DFT results

CuInSiSe4 in I-4 | TPSS | atomic volume: 25.7 Å³/atom
2H-TaS₂, +3% axial strain in the [11̄00] direction | rVV10 | atomic volume: 20.1 Å³/atom; vs experiment: unstrained TaS2 (P63/mmc): volume 19.18 Å³/atom (diffraction)